- rock-salt lanthanum antimonide: PBE0 atomic volume 34.9 Å^3/atom; vs lab value: volume 34.17 Å³/atom (diffraction)
- BaPd(IO3)4 (space group P1): optB86b-vdW length of lattice vector a 5.702 Å, unit-cell parameter b 7.285 Å, length of lattice vector c 7.987 Å, α 105.67 deg, crystallographic angle β 93.34 deg, lattice angle γ 112.78 deg
- GdRh2Si2 (space group I4/mmm): r²SCAN+D3 (remark: in its own antiferromagnetic order) net spin moment 0.00 μB per atom
- alpha-manganese(II,III) oxide: hybrid DFT (HSE06) (remark: without LO-TO splitting) highest optical phonon frequency at Γ 675 cm⁻¹; vs lab value: highest zone-centre phonon 660 cm⁻¹ (tetragonal spinel, single crystal, 300 K, Raman scattering)